Simulation summary

thorium tetraboride (P4/mbm); PBE; volume 10.8 Å³/atom; vs expt.: volume = 10.83 Å³/atom (diffraction)
Li2MgS2 (Pmn21); r2SCAN; volume 18.5 Å³/atom